Computed values

Formula & Space group & Case & Theory & Remark & Result & observed \\
\hline
zirconium titanium oxide (ZrTiO$_4$) & - & film with its surfaces parallel to the (001) planes, approximately 8 Å in thickness, {001}-oriented with respect to the parent tetragonal axes & DFT (PBEsol) & - & IP 6.3 eV & - \\
vanadium molybdenum nitride (VMoN$_2$) & #194 & (11$\bar{2}$0)-oriented surface, d$_{slab}$ = 5.6 Å & r2SCAN meta-GGA & - & D(E) averaged from about 0.2 eV below to about 0.2 eV above E$_F$ 0.781 states/eV per atom & - \\
BaTiSi3O9 & P-6c2 & neutral Ba interstitial, 28-atom cell & DFT (PBEsol) & doubtful: the moment doesn't fit the electron count, so bands are partly filled on this k-mesh & net μ$_{spin}$ per cell 1.29 Bohr magnetons; largest atomic spin magnetic moment 1.086 Bohr magnetons & - \\
ilmenite-type MgGeO$_3$ & #148 & - & rigid-ion Morse (force field) & - & V/N 10 Å3/atom & volume 9.67 Å³/atom (diffraction) \\
CoV2O6 & C2/m & neutral V vacancy, 27-atom cell & PBE+rVV10L+U & - & net μ$_{spin}$ per cell 12 Bohr magnetons; largest atomic spin magnetic moment 3.151 Bohr magnetons & - \\
alpha-Gd & - & (0001)-oriented surface, d$_{slab}$ = 8.7 Å & r2SCAN meta-GGA & - & work function φ 3.7 eV & work function 3.3 eV ((0001) face) \\
TaTi$_2$C$_2$Si & #156 & Ga dopant on a Si site (next to 6 Ti), 16.7% Ga doping & DFT (PBEsol) & - & lattice parameter a 3.080 Å; cell parameter along the c axis 17.71 Å; average bond length at the dopant site (6 nearest neighbors) 2.719 Å; volume change per atom 0.615 % & - \\
α-MgCl2 & R-3m & - & HSE06@PBE & - & computed smallest direct gap 6.933 eV & band gap 9.2 eV \\
Sr-La compound SrLa & #187 & - & DFT (PBEsol) & - & lattice parameter a 3.852 Å; cell parameter along the c axis 6.443 Å; density 4.544 g/cm³; mean NN distance 3.852 Å; minimum interatomic distance 3.852 Å & - \\
PdSeS & P21/c & - & DFT (PBEsol) & - & D(E) averaged from about 0.4 eV below to about 0.4 eV above E$_F$ 0.243 states/eV per atom & - \\
InTe & - & neutral Te vacancy in a sheet, 36-atom cell & DFT (PBEsol) & - & thickness between the outermost atoms 5.942 Å; mean radial shift ⟨Δr⟩ of the defect's first neighbours (negative if inward) -0.400 Å; maximum atomic displacement in the host lattice 0.477 Å & - \\
wurtzite BP & - & (10$\bar{1}$0)-oriented surface, d$_{slab}$ = 11.0 Å & DFT (PBEsol) & - & electron affinity 4.5 eV & - \\